First-principles data

With r2SCAN+D3(BJ), we obtain for Ge₂SiC in P-6m2 (P = 1.5 GPa) a mean atomic volume of 20.2 Å^3/atom.
Experimentally, ZnTe (F-43m) has a volume of 28.22 Å³/atom (diffraction). Calculations on zinc telluride in P6₃mc with DFT (r2SCAN) yield a mean atomic volume of 28.6 Å^3/atom.